Computed values

We ran SevenNet-l3i5 (machine-learned potential) on cubic TiCu5 (F-43m, #216) and found that its longitudinal speed of sound in a polycrystal is 5.424 km/s, its transverse speed of sound in a polycrystal is 2.569 km/s and its elastic Debye temperature is 367.2 K.
Experimentally, K2CdO2 (Pbcn) has a volume of 19.20 Å³/atom (diffraction). When K2CdO2 (Pbcn) is calculated with PET-OMat-S (machine-learned potential), the volume is 20 Å³ per atom.
We ran SevenNet-0 (machine-learned potential) on La2Pd5Pt3Al6 (Pm) and found that its energy of formation is -0.9 eV per atom.
When Ca2Zn11CuGe4 (I4/mmm) is calculated with PET-OMat-S (machine-learned potential), the bulk modulus is 65 GPa.
When tetragonal ordered Mg0.5Cd0.5O (I-42d, #122) is calculated with DFT-r2SCAN, the calculated widest gap near the Fermi level is 1.673 eV and the calculated gap between filled and empty levels is 1.673 eV.
When hexagonal CaCo2In9 (P6/mmm, #191) is calculated with DFT-HSE06, the density of states within about 0.4 eV of the Fermi level is 0.245 states/eV per atom.
We ran DFT-PBEsol on the (010) orthorhombic In3Al2As4Sb surface (Imm2, #44) (d_slab = 8.5 Å) and found that its electron affinity is 4.1 eV.
We ran DFT-HSE06 on the (10-10) trigonal ordered Zr0.5Ti0.5Mn2 surface (P-3m1, #164) (d_slab = 12.4 Å) (remark: doubtful: it includes the strain energy of another functional's geometry) and found that its surface energy is 2.4 J/m².